{"compound": "scandium(III) telluride", "space_group": "#148", "method": "EV93", "theoretical Eg^dir [eV]": 0.548}
{"compound": "ordered Sc0.25Ga0.75N", "space_group": "#215", "method": "PBEsol", "median of the energy distribution of optical transitions [eV]": 6.190, "ΔE_mix vs. F-43m ScN and F-43m GaN [meV per atom]": 63.83}
{"compound": "Ca2Pd2In3(110) slab", "space_group": "#12", "system": "d_slab = 8.0 Å", "method": "r2SCAN+D3(BJ)-ATM", "remark": "doubtful", "DOS within ~0.2 eV of EF [states/eV per atom]": 0.472}
{"compound": "Rh2CoSe6", "space_group": "C2/m", "system": "(110) surface, 14.3 Å film", "method": "HSE06", "theoretical E_gap [eV]": 0.00}
{"compound": "In2NP", "space_group": "P3m1", "system": "S substituting for P (site 1 of 2), 1 in 8", "method": "r2SCAN+SOC", "remark": "doubtful: it includes the strain energy of another functional's geometry", "energy of substitution [eV]": -1.03}
{"compound": "germanium selenide", "space_group": "#166", "system": "sheet, 2-layer slab", "method": "LDA (VWN)", "harmonic mean of the directional hole effective masses [mₑ]": 0.241}
{"compound": "In3AlN3P(11-20) slab", "space_group": "#156", "system": "d_slab = 5.3 Å", "method": "r2SCAN", "conduction band minimum below the vacuum level [eV]": 4.40}
{"compound": "HfSn2SiO8", "space_group": "#71", "method": "HSE06", "theoretical E_gap [eV]": 4.02}
{"compound": "Ba4Zn2In", "space_group": "#166", "method": "PET-OMAD-S (machine-learned potential)", "bulk modulus [GPa]": 16}
{"compound": "BaThSb2(11-20) slab", "space_group": "#166", "system": "d_slab = 11.5 Å", "method": "r2SCAN", "theoretical Eg^dir [eV]": 0.236}
{"compound": "Ca2Ir4ZnP3", "space_group": "#115", "system": "neutral zinc-on-phosphorus antisite (ZnP) (5-fold site), 30-site supercell, all Δμ = 0 relative to the elemental phases", "method": "r2SCAN", "formation energy [eV]": 1.25}
{"compound": "ordered Cd0.375Zn0.625Te", "space_group": "#8", "system": "chlorine at the tellurium position (ClTe) (site 6 of 8), 1 in every 24 substituted", "method": "PET-OMat-S (machine-learned potential)", "energy of substitution [eV]": -0.44}
{"compound": "Fe7InN2", "space_group": "#225", "method": "r2SCAN", "DOS within ~0.4 eV of EF [states/eV per atom]": 0.663, "DOS spin polarization near EF [%]": -74.06, "largest atomic spin magnetic moment [Bohr magnetons]": 3.172}
{"compound": "CoPt2(001) slab", "space_group": "#141", "system": "d_slab = 11.4 Å", "method": "PBEsol", "vacuum work function [eV]": 5.38}
{"compound": "CuAgZnSnS4", "space_group": "I-4", "method": "LDA", "theoretical E_gap [eV]": 0.00, "experiment": "CuAgZnSnS4 (I-4): band gap 1.57 eV (film, reflectance)"}
{"compound": "ScPt12Sn3", "space_group": "#123", "method": "AM05", "DOS within ~0.4 eV of EF [states/eV per atom]": 0.440}
{"compound": "Mn3PtN", "space_group": "#115", "system": "neutral platinum-site vacancy (VPt), calculated in a cell of 40 atoms", "method": "r2SCAN", "DOS within ~0.4 eV of EF [states/eV per atom]": 0.420, "DOS spin polarization near EF [%]": -2.02, "total spin moment per cell [Bohr magnetons]": 0.487, "largest atomic spin magnetic moment [Bohr magnetons]": 3.511}
{"compound": "Ca2H3Br", "space_group": "P-3m1", "method": "LDA", "theoretical Eg^dir [eV]": 1.553}
{"compound": "WO2Cl2", "space_group": "Cc", "system": "sheet, 3 layers", "method": "HSE12s", "remark": "doubtful", "harmonic mean of the directional hole effective masses [mₑ]": 1.884}
{"compound": "Mg4Zn2CoNiF16", "space_group": "P-1", "method": "PBEsol", "formation energy per atom [eV per atom]": -2.73}
{"compound": "TiPdSi", "space_group": "#62", "system": "germanium at the silicon position (GeSi), 1 in every 8 substituted", "method": "r2SCAN+D3(BJ)", "energy of substitution [eV]": 0.43}
{"compound": "Nb2GaB", "space_group": "#194", "method": "r2SCAN", "a [angstrom]": 3.206, "unit-cell parameter c [angstrom]": 13.59, "density [g/cc]": 7.311, "average distance from each atom to its closest neighbor [angstrom]": 2.386, "average distance from B to its 6 nearest neighbors [angstrom]": 2.238}
{"compound": "Si2CGe", "space_group": "#26", "system": "neutral germanium-on-silicon antisite (GeSi) (site 3 of 4), 32-site supercell, all Δμ = 0 relative to the elemental phases", "method": "r2SCAN+SOC", "remark": "doubtful: it includes the strain energy of another functional's geometry", "formation energy [eV]": 0.42}
{"compound": "L21 ScPd2In(110) slab", "system": "d_slab = 6.9 Å", "method": "rVV10", "E_surf [J m-2]": 1.33}